| compound | symmetry | system | method | remark | result | expt. |
|---|---|---|---|---|---|---|
| cubic GeTiO$_3$ | - | - | DFT (PBE) | - | Voigt–Reuss–Hill shear modulus 84.05 GPa; VRH-averaged elastic modulus E 218.3 GPa; C$_{11}$ 307.2 GPa; C$_{12}$ 117.1 GPa; C$_{44}$ 77.43 GPa | - |
| cubic Laves phase CaIr$_2$ | - | - | DFT (PBEsol) | doubtful: it includes the strain energy of another functional's geometry | formation enthalpy -0.40 eV atom⁻¹ | - |
| tetragonal Mo1 Sn2 | I4/mmm | - | MACE-MPA-0 (machine-learned potential) | - | formation enthalpy 0.23 eV atom⁻¹ | - |
| tetragonal Mg1 Se2 Sn1 | P4mm | - | rev-vdW-DF2 | - | density ρ 4.581 g/cm^3; average nearest-neighbor distance ⟨d$_{NN}$⟩ 2.686 angstrom; lattice constant a 5.154 angstrom; lattice parameter c 4.107 angstrom; average Se-site bond length (4 nearest neighbors) 2.770 angstrom | - |
| Cr2MnSb3 | P-3m1 | - | SevenNet-0 (machine-learned potential) | - | min. optical phonon freq. at Γ (imag. as negative) 53.92 cm⁻¹ | - |
| zinc-blende CuBr | - | - | SevenNet-0 (machine-learned potential) | - | ΔE relative to Pa$\bar{3}$ -46.65 meV/atom | - |
| rutile (TiO$_2$) | - | biaxially strained by +2.25% in the (001) plane | DFT (r2SCAN) | - | calculated lowest direct band-gap energy E$_{dir}$ 2.254 eV | unstrained TiO2 (rutile, P42/mnm): smallest direct gap = 3.2 eV |
| monoclinic Ge1 Pt1 Si1 V1 | Pm | biaxially strained by -1.5% in the (001) plane | rev-vdW-DF2 | - | density of electronic states g(E) within roughly 0.2 eV on either side of the Fermi level 0.619 states/eV per atom; strain energy per atom 4.584 meV/atom; mean biaxial stress (tension positive) -3.362 GPa | - |
| ThSi | P63/mmc | started as wurtzite | MACE-MPA-0 (machine-learned potential) | - | volume 32.4 A^3/atom | ThSi (Pnma): volume = 24.08 Å³/atom (diffraction) |
| Ag3Cu3Sn2 | Pmm2 | +1% biaxial strain in the (001) plane | DFT (r2SCAN) | - | lattice constant a 4.557 angstrom; b lattice parameter 5.948 angstrom; lattice parameter c 4.935 angstrom; density ρ 9.331 g/cm^3; average nearest-neighbor distance ⟨d$_{NN}$⟩ 2.768 angstrom; min. Sn–1NN distance 2.777 angstrom | - |
| tetragonal Cd4 Se1 Te3 | P$\bar{4}$m2 | - | DFT (PBE) | - | volume 34.3 A^3/atom | - |
| CuAu-I-type Ga$_2$AsSb | - | - | hybrid DFT (HSE06) | - | calculated lowest direct band-gap energy E$_{dir}$ 0.664 eV | GaAs0.5Sb0.5 (alloy, F-43m): band gap = 0.81 eV |
| orthorhombic Au1 Rb1 Se1 | Cmcm | biaxially strained by +4.5% in the (001) plane, cell otherwise fixed | DFT (r2SCAN) | - | calculated band-gap energy 2.07 eV | - |
| Cs4SnS4 | P-43m | +1.5% uniaxial strain along [110] | DFT (PBE) | - | calculated lowest direct band-gap energy E$_{dir}$ 2.152 eV | - |
| Cd3S2Se | Cm | - | DFT (r2SCAN) | - | CBM effective mass 0.13 mₑ | - |
| monoclinic Ag1 Cr1 Se4 Zr1 | P2/m | - | SevenNet-l3i5 (machine-learned potential) | without LO-TO splitting | top zone-centre optical mode 255 cm⁻¹ | - |